Calculated properties

| formula | symmetry | functional | atomic volume [Å³ per atom] | measured |
|---|---|---|---|---|
| Y2Au2Bi | P4/mbm, tetragonal | PBEsol | 23.8 | - |
| orthorhombic antiperovskite Sr3SiO | - | r2SCAN | 25.8 | volume = 25.54 Å³/atom (diffraction) |
| irarsite (IrAsS) | P213, cubic | PBEsol | 16.1 | - |
| ordered Cs0.25Rb0.75Au | R-3m, rhombohedral | r2SCAN | 35.6 | - |